{"formula": "Fe2C", "case": "(010) film, about 10 Å thick", "xc": "hybrid DFT (HSE06)", "calculated electronic band gap [eV]": 0.00}
{"formula": "NaCNS", "sg": "Pnma", "xc": "hybrid DFT (HSE06)", "calculated electronic band gap [eV]": 5.37}
{"formula": "cotunnite (lead(II) chloride)", "xc": "hybrid DFT (HSE06)", "calculated electronic band gap [eV]": 3.96, "experiment": "band gap = 4.86 eV (orthorhombic, 5 K, from n=1 and n=2 excitons, assumed hydrogenic, exciton series)"}
{"formula": "SrZn2AlSi", "sg": "I4mm", "xc": "DFT (PBEsol)", "calculated electronic band gap [eV]": 0.00}
{"formula": "rhombohedral Co3Zn2Ge2 (0001) surface", "sg": "R-3m, #166", "case": "12.9 Å film", "xc": "hybrid DFT (HSE06)", "calculated electronic band gap [eV]": 0.00}
{"formula": "orthorhombic Ba3SnTe4", "sg": "Pmm2, #25", "xc": "DFT (r2SCAN)", "calculated electronic band gap [eV]": 1.26}
{"formula": "monoclinic Ta4W3 (010) surface", "sg": "Cm, #8", "case": "4.8 Å film", "xc": "DFT (r2SCAN)", "calculated electronic band gap [eV]": 0.00}
{"formula": "trigonal KLiPdCl6", "sg": "P312, #149", "xc": "hybrid DFT (HSE06)", "calculated electronic band gap [eV]": 2.87}
{"formula": "SrSe", "sg": "P63/mmc", "xc": "r2SCAN0", "calculated electronic band gap [eV]": 3.59, "experiment": "SrSe (Fm-3m): band gap = 3.81 eV (single crystal, optical spectra)"}
{"formula": "Cs2LuAgF6", "sg": "Fm-3m", "case": "(110) surface, 9.7 Å film", "xc": "hybrid DFT (HSE06)", "calculated electronic band gap [eV]": 4.34}
{"formula": "hexagonal Nb2GaN (10-10) surface", "sg": "P63/mmc, #194", "case": "10.8 Å film", "xc": "hybrid DFT (HSE06)", "calculated electronic band gap [eV]": 0.00}
{"formula": "rhombohedral BaIrNiCu (11-20) surface", "sg": "R3m, #160", "case": "8.4 Å film", "xc": "HISS", "calculated electronic band gap [eV]": 0.00}
{"formula": "tetragonal lithium zinc phosphate (LiZnPO4)", "sg": "I-4, #82", "case": "(100) facet, 9.5 Å film", "xc": "optB88-vdW", "calculated electronic band gap [eV]": 3.95}
{"formula": "orthorhombic BaAg2Te2", "sg": "Pnma, #62", "xc": "mBEEF", "calculated electronic band gap [eV]": 1.13}
{"formula": "SnSiGe2", "sg": "Imm2", "case": "(110) surface, 3.9 Å film, hydrogen-capped", "xc": "hybrid DFT (HSE06)", "calculated electronic band gap [eV]": 3.67}
{"formula": "triclinic Cu2HPS4", "sg": "P1, #1", "xc": "hybrid DFT (HSE06)", "calculated electronic band gap [eV]": 2.45}